First-principles data

Crystal & Symmetry & System & Functional & Result & experiment \\
\hline
TaPO$_{2}$N$_{2}$ & I4$_{1}$md, no. 109 & - & r2SCAN+rVV10 & calculated E$_{g}$ (direct) 2.52 eV & - \\
ScZnRbF$_{6}$ & P4$_{2}$/mmc, no. 131 & non-spin-polarized & DFT (r2SCAN) & calculated E$_{g}$ (direct) 6.84 eV & - \\
Mn$_{3}$Li$_{2}$B$_{2}$O$_{7}$ & Cc, no. 9 & - & DFT (r2SCAN) & calculated E$_{g}$ (direct) 2.69 eV & - \\
WTeSe & Pm, no. 6 & - & hybrid DFT (HSE06) & calculated E$_{g}$ (direct) 1.49 eV & - \\
Au$_{3}$AgSe$_{2}$ & R$\bar{3}$m, no. 166 & - & hybrid DFT (HSE06) & calculated E$_{g}$ (direct) 3.62 eV; calculated density 4.05 g/cc & - \\
CdI2-type VI$_{2}$ & - & - & hybrid DFT (HSE06) & calculated E$_{g}$ (direct) 3.77 eV & - \\
Ba2Fe6O11 & R3 & - & r2SCAN+U & calculated E$_{g}$ (direct) 2.46 eV & - \\
BeMn$_{2}$As$_{2}$ & P4$_{2}$/nmc, no. 137 & - & r2SCAN+rVV10 & calculated E$_{g}$ (direct) 0.27 eV & - \\
NaAuTe & Cmcm & - & hybrid DFT (HSE06) & calculated E$_{g}$ (direct) 2.55 eV & - \\
TaAlMg$_{2}$N$_{4}$ & P2/m, no. 10 & - & hybrid DFT (HSE06) & calculated E$_{g}$ (direct) 1.60 eV; calculated density 6.59 g/cc; E$_{hull}$ (compound itself excluded from the hull) 93 meV/atom & - \\
AuOBr & Cmme & - & hybrid DFT (HSE06) & calculated E$_{g}$ (direct) 1.38 eV & - \\
Al$_{2}$TlF$_{7}$ & Cmcm, no. 63 & - & hybrid DFT (HSE06) & calculated E$_{g}$ (direct) 5.28 eV & - \\
IrCuS$_{3}$ & Pmma, no. 51 & - & hybrid DFT (HSE06) & calculated E$_{g}$ (direct) 1.43 eV & - \\
NaOH·2H$_{2}$O & P4mm, no. 99 & - & r2SCAN+rVV10 & calculated E$_{g}$ (direct) 4.72 eV & - \\
VTiO$_{4}$ & Pmc2$_{1}$, no. 26 & - & r2SCAN+U & calculated E$_{g}$ (direct) 1.24 eV & - \\
SnPtBa$_{3}$ & Pnma, no. 62 & - & hybrid DFT (HSE06) & calculated E$_{g}$ (direct) 0.29 eV & - \\
NbSeBr3 & P2/c & - & hybrid DFT (HSE06) & calculated E$_{g}$ (direct) 1.86 eV & - \\
SnTiPb$_{2}$O$_{6}$ & P4mm, no. 99 & - & hybrid DFT (HSE06) & calculated E$_{g}$ (direct) 3.43 eV; calculated density 8.48 g/cc; E$_{hull}$ (compound itself excluded from the hull) 52 meV/atom & - \\
MgBe2P2 & P-3m1 & - & hybrid DFT (HSE06) & calculated E$_{g}$ (direct) 3.53 eV; calculated density 2.44 g/cc; E$_{hull}$ (compound itself excluded from the hull) -87 meV/atom & - \\
Co$_{2}$RbF$_{6}$ & Imma, no. 74 & - & r2SCAN+U & calculated E$_{g}$ (direct) 0.87 eV & - \\
GeSe & Cmcm, no. 63 & - & hybrid DFT (HSE06) & calculated E$_{g}$ (direct) 1.13 eV & GeSe (Pnma): smallest direct gap = 1.15 eV (single crystal, room-temperature absorption) \\
Pb(SCN)2 & C2/c & - & hybrid DFT (HSE06) & calculated E$_{g}$ (direct) 3.53 eV & - \\
Fe$_{2}$Ni$_{3}$LiO$_{8}$ & Cm, no. 8 & - & DFT (r2SCAN) & calculated E$_{g}$ (direct) 0.36 eV & - \\
Mg2ZrI6 & P21/m & - & hybrid DFT (HSE06) & calculated E$_{g}$ (direct) 0.66 eV & - \\
PaLaRa$_{2}$O$_{6}$ & R$\bar{3}$, no. 148 & - & hybrid DFT (HSE06) & calculated E$_{g}$ (direct) 5.26 eV & - \\
MgBiO$_{2}$Br & P2$_{1}$/m, no. 11 & - & hybrid DFT (HSE06) & calculated E$_{g}$ (direct) 4.77 eV & - \\
BiHgBaRb & F$\bar{4}$3m, no. 216 & - & hybrid DFT (HSE06) & calculated E$_{g}$ (direct) 1.40 eV & - \\
BaLu2Te4 & Cmcm & - & hybrid DFT (HSE06) & calculated E$_{g}$ (direct) 1.53 eV & - \\
LiPO$_{3}$ & C222$_{1}$, no. 20 & - & hybrid DFT (HSE06) & calculated E$_{g}$ (direct) 7.83 eV; calculated density 2.35 g/cc & LiPO3 (monoclinic, P2/c): density = 2.461 g/cm³ \\
O1-CoO$_{2}$ & P$\bar{3}$m1, no. 164 & - & r2SCAN+U & calculated E$_{g}$ (direct) 1.78 eV & - \\
LuAgTe2 & P-421m & - & hybrid DFT (HSE06) & calculated E$_{g}$ (direct) 1.46 eV & - \\
PdRaF$_{4}$ & P4$_{2}$/mmc, no. 131 & - & hybrid DFT (HSE06) & calculated E$_{g}$ (direct) 2.97 eV & - \\